Calculated properties

compound; symmetry; case; theory; remark; result; measured
In2SbI; P63mc; +2% (0001) biaxial strain, out-of-plane dimension fixed; PBE+D3(BJ); doubtful; "mean high-frequency relative permittivity 11.81; zero-frequency electronic refractive index (directional average) 3.436"; -
fcc Cu; -; +0.8% strain applied along the [111] axis; PBE; -; calculated band gap 0.0 eV; unstrained Cu (Fm-3m): band gap = 0 eV (a metal, no gap)
Pd2Ni2GeSi3; Pm; -0.75% (010) biaxial strain; r2SCAN; -; "maximum first-shell Ge–neighbour separation r_max 2.750 angstrom; perpendicular strain ε_⊥ along the (010) normal 0.898 %"; -
ScGaB2N4; P-42m; -0.8% strain applied along the [110] axis; PBEsol; -; cell volume per atom 9 Å³ per atom; -
TiAl; P-6m2; -2% (0001) biaxial strain; EAM (force field); -; minimum optical phonon frequency ω_min at the Γ point (imaginary modes negative) 100.3 cm^-1; -
Bi2S3; R-3m; +0.75% (0001) biaxial strain; optB88-vdW; -; "strain-induced change in total energy 0.876 meV per atom; mean in-plane normal stress in the tension-positive convention 0.689 GPa"; -
Be3Zn3SSe5; P3m1; -; LAK; -; conduction-band effective mass 0.30 m0; -
ordered WSe1.5Te0.5; P3m1; -; r2SCAN; -; calculated lowest direct band-gap energy E_dir 1.187 eV; -
SrPbZr2O6; Pmm2; +1% uniaxial strain along [010]; SevenNet-l3i5 (machine-learned potential); -; cell volume per atom 15 Å³ per atom; -
LiBiO3; R-3c; -; SCAN; -; conduction-band effective mass 0.56 m0; -
Ba2BiTaO6; Amm2; fixed Pb2BiTaO6 cell; HSE06@PBE; -; calculated lowest direct band-gap energy E_dir 1.613 eV; Ba2BiTaO6 (R-3): band gap = 3.2 eV (film, 40 nm, optical absorption)
Mg3H4O5; P-3m1; -; r²SCAN+D3(BJ); -; calculated lowest direct band-gap energy E_dir 4.906 eV; -